Simulation summary

Within TASK, LaY3Pd4O10 (Pm) is found to have a computed band gap of 1.7 eV.
Within PET-OMat-S (machine-learned potential), SrAg2GeSi (I4mm) is found to have a volume of 21 Å³ per atom.
monoclinic ordered YHf0.75Zr0.25As (C2/m) was studied in r²SCAN (remark: without LO-TO splitting), where its highest zone-center phonon frequency equals 230 cm⁻¹.
Within EAM (force field), hcp cobalt (+2% uniaxial strain along [1-100], other dimensions held) is found to have an energy relative to the unstrained cell of 4.077 meV/atom and a uniaxial stress, positive in tension of 5.695 GPa.
Within PET-MAD-S 1.6 (machine-learned potential), monoclinic Ag3 Al1 Sr2 (Cm) is found to have a bulk modulus of 41 GPa.
rhombohedral ordered Ba0.25Ca0.75Ge2 (R32) (on the lattice of BaCa3Si8) was studied in PET-MAD-S 1.6 (machine-learned potential) (remark: without LO-TO splitting), where its highest zone-center phonon frequency equals 293 cm⁻¹.
monoclinic ordered PbCdS1.5Te0.5 (Pm) was studied in r²SCAN+rVV10, where its volume equals 30 Å³ per atom.
Within GLLB-SC, hexagonal zinc telluride (P6422) (+1.2% biaxial strain in the (11-20) plane) is found to have a computed smallest direct gap of 0.737 eV. When unstrained ZnTe (F-43m) is measured, the band gap is 2.39 eV (2 K).
tetragonal Be1 Ge1 Na2 S4 (I-4) was studied in r²SCAN, where its mean electronic relative permittivity equals 4.428, its long-wavelength refractive index (mean over directions) equals 2.104 and its birefringence (extraordinary less ordinary index) equals -0.003.
Within PBEsol, tetragonal C2 N1 Ti3 (I4/mmm) (on the lattice of Zr3C2N) is found to have a resistivity times mean free path, ρλ (along c) of 13.57 10⁻¹⁶ Ω m².
Within r²SCAN, orthorhombic Ga2 In1 Ni3 Ti3 (Amm2) is found to have a density of 7.367 g/cm³, a mean distance to the nearest neighbour of 2.468 Å, a lattice constant a of 3.163 Å, a lattice constant b of 11.88 Å, a lattice constant c of 6.888 Å and a mean distance from Ga to its 4 nearest neighbours of 2.446 Å.
Within HSE06, orthorhombic Ga1 Mg1 Ru1 (Cmcm) is found to have a density of states within about 0.2 eV of the Fermi level of 0.259 states/eV per atom, a shear modulus (Hill average) of 60.26 GPa, a Young's modulus (Hill average) of 142.1 GPa, a Poisson's ratio (Hill average) of 0.179, a longitudinal speed of sound in a polycrystal of 4.731 km/s and a transverse speed of sound in a polycrystal of 2.958 km/s.
tetragonal Ag1 Hf2 Mo1 (P4/mmm) was studied in SCAN, where its density of states within about 0.2 eV of the Fermi level equals 0.736 states/eV per atom and its mean Fermi velocity equals 4.324 10⁵ m/s.
orthorhombic ordered Ti0.5Hf0.5Ga0.5Al0.5 (Pmmm) was studied in HISS, where its transverse speed of sound in a polycrystal equals 3.297 km/s and its elastic Debye temperature equals 421.3 K.
orthorhombic C1 Ga4 O4 (Cmc21) was studied in PBEsol, where its mean electron effective mass equals 0.27 electron masses.
Within PBEsol, monoclinic Al1 Be1 Cu1 Se3 (Cm) is found to have a shear modulus (Hill average) of 34.57 GPa, a Young's modulus (Hill average) of 89.81 GPa, a Poisson's ratio (Hill average) of 0.299, a longitudinal speed of sound in a polycrystal of 5.064 km/s and a transverse speed of sound in a polycrystal of 2.712 km/s.
Within r²SCAN+D3(BJ), BaAgI2Br (C2) is found to have a volume of 38 Å³ per atom.
tetragonal Br1 Cs2 N3 (P4/mbm) was studied in mBEEF, where its volume equals 29 Å³ per atom.
Within PBEsol, cubic Co2 Li1 Si1 (Fm-3m) (on the lattice of LiRh2Si) is found to have a net magnetic moment of 0.0 μB per atom.
V6NiPt (Pm-3) was studied in HSE06, where its density of states within about 0.2 eV of the Fermi level equals 0.900 states/eV per atom, its shear modulus (Hill average) equals 114.9 GPa, its Young's modulus (Hill average) equals 296.7 GPa, its elastic constant C11 equals 446.2 GPa, its elastic constant C12 equals 131.6 GPa and its elastic constant C44 equals 92.93 GPa.
NbRuRhCu (Pmmm) (on the lattice of NbRuNiCu) was studied in HSEsol, where its density of states within about 0.2 eV of the Fermi level equals 0.639 states/eV per atom and its mean Fermi velocity equals 3.756 10⁵ m/s.
Within SevenNet-0 (machine-learned potential), tetragonal B1 K2 O4 Sc1 (I-4) is found to have a volume of 14 Å³ per atom.
Ti (Ibam) was studied in LDA, where its density of states within about 0.2 eV of the Fermi level equals 1.184 states/eV per atom.
Within PET-MAD-S 1.6 (machine-learned potential), tetragonal Cl6 Ir1 K2 Li1 (I4/m) is found to have a bulk modulus of 29 GPa.